r2SCAN meta-GGA gives orthorhombic PdAgO<sub>2</sub> (space group Pmmm, No. 47) an electron-phonon resistivity at 300 K of 43 micro-ohm cm. DFT (PBEsol) predicts that orthorhombic Nb<sub>2</sub>CN (space group Cmc2<sub>1</sub>, No. 36) has an electron-phonon resistivity at 300 K of 20 micro-ohm cm. DFT (PBEsol) predicts that rhombohedral AgMgSr<sub>2</sub> (space group R3m, No. 160) has an electron-phonon resistivity at 300 K of 20 micro-ohm cm. r2SCAN meta-GGA gives HfTi3C4 (space group Pm-3m) an electron-phonon resistivity at 300 K of 17 micro-ohm cm. r2SCAN meta-GGA gives hexagonal Zn<sub>3</sub>Au<sub>2</sub>La (space group P6/mmm, No. 191) an electron-phonon resistivity at 300 K of 34 micro-ohm cm. r2SCAN meta-GGA gives rhombohedral Sc<sub>2</sub>SbTe (space group R-3m, No. 166) an electron-phonon resistivity at 300 K of 25 micro-ohm cm. DFT (PBEsol) gives orthorhombic Ni<sub>2</sub>PtMo (space group Pmm2, No. 25) an electron-phonon resistivity at 300 K of 13 micro-ohm cm. r2SCAN meta-GGA predicts that ScAg5 (space group P-62m) has an electron-phonon resistivity at 300 K of 16 micro-ohm cm. r2SCAN meta-GGA predicts that tetragonal SnLa<sub>4</sub>P (space group P4/mmm, No. 123) has an electron-phonon resistivity at 300 K of 48 micro-ohm cm. r2SCAN meta-GGA gives rhombohedral Y<sub>2</sub>NO (space group R-3m, No. 166) an electron-phonon resistivity at 300 K of 15 micro-ohm cm. DFT (PBEsol) predicts that orthorhombic dititanium oxide (space group Cmcm, No. 63) has an electron-phonon resistivity at 300 K of 30 micro-ohm cm. DFT (PBEsol) predicts that cubic NiPtV<sub>6</sub> (space group Pm-3, No. 200) (remark: doubtful) has an electron-phonon resistivity at 300 K of 122 micro-ohm cm. DFT (PBEsol) predicts that tetragonal cobalt distannide (space group I4/mcm, No. 140) has an electron-phonon resistivity at 300 K of 13 micro-ohm cm. DFT (PBEsol) predicts that orthorhombic CuPdRuNb (space group Pmmm, No. 47) has an electron-phonon resistivity at 300 K of 14 micro-ohm cm. DFT (PBEsol) gives hexagonal SnAuV<sub>4</sub>C<sub>2</sub> (space group P-6m2, No. 187) an electron-phonon resistivity at 300 K of 41 micro-ohm cm. DFT (PBEsol) gives hexagonal Zn<sub>5</sub>Rb (space group P6/mmm, No. 191) an electron-phonon resistivity at 300 K of 34 micro-ohm cm. r2SCAN meta-GGA predicts that tetragonal Ni<sub>6</sub>HfSb (space group P4/mmm, No. 123) has an electron-phonon resistivity at 300 K of 30 micro-ohm cm. Experiment gives TiAs (P63/mmc) a resistivity of 430 μΩ cm (powder, 300 K, four-lead). DFT (PBEsol) predicts that tetragonal titanium arsenide (space group P4/nmm, No. 129) has an electron-phonon resistivity at 300 K of 25 micro-ohm cm. r2SCAN meta-GGA gives rhombohedral Ag<sub>2</sub>MgSr (space group R-3m, No. 166) an electron-phonon resistivity at 300 K of 9 micro-ohm cm. r2SCAN meta-GGA predicts that hexagonal Cu<sub>3</sub>Ru<sub>5</sub> (space group P-6m2, No. 187) (cell parameters taken from Ru<sub>5</sub>Pt<sub>3</sub>) has an electron-phonon resistivity at 300 K of 18 micro-ohm cm. DFT (PBEsol) predicts that BaMgAu2Zn2 (space group P-3m1) has an electron-phonon resistivity at 300 K of 18 micro-ohm cm. r2SCAN meta-GGA gives cubic InCuNi (space group F-43m, No. 216) an electron-phonon resistivity at 300 K of 9 micro-ohm cm. r2SCAN meta-GGA gives tetragonal HfCaP (space group P4/nmm, No. 129) an electron-phonon resistivity at 300 K of 20 micro-ohm cm. DFT (PBEsol) predicts that AlZr2Au3 (space group P4/mmm) has an electron-phonon resistivity at 300 K of 20 micro-ohm cm. r2SCAN meta-GGA gives tetragonal PtCd<sub>2</sub>BaSi (space group I4mm, No. 107) an electron-phonon resistivity at 300 K of 22 micro-ohm cm. DFT (PBEsol) gives trigonal NiRu (space group P-3m1, No. 164) an electron-phonon resistivity at 300 K of 13 micro-ohm cm. r2SCAN meta-GGA predicts that orthorhombic WVCN (space group Amm2, No. 38) (remark: doubtful) has an electron-phonon resistivity at 300 K of 20 micro-ohm cm. DFT (PBEsol) predicts that hexagonal Al<sub>6</sub>RhGe<sub>2</sub> (space group P-62m, No. 189) has an electron-phonon resistivity at 300 K of 14 micro-ohm cm. r2SCAN meta-GGA predicts that tetragonal ScY<sub>2</sub>Mg<sub>3</sub> (space group P4/mmm, No. 123) has an electron-phonon resistivity at 300 K of 35 micro-ohm cm. DFT (PBEsol) predicts that tetragonal Al<sub>2</sub>Cu<sub>2</sub>Ag<sub>2</sub>ZrHf (space group P-4m2, No. 115) has an electron-phonon resistivity at 300 K of 24 micro-ohm cm. r2SCAN meta-GGA predicts that rhombohedral La<sub>2</sub>AsTe (space group R-3m, No. 166) has an electron-phonon resistivity at 300 K of 29 micro-ohm cm. DFT (PBEsol) predicts that hexagonal Cu<sub>5</sub>Ag (space group P-62m, No. 189) (cell parameters taken from AgZn<sub>5</sub>) (remark: doubtful: a control may not isolate what it is meant to, or may not be quite as described) has an electron-phonon resistivity at 300 K of 6 micro-ohm cm.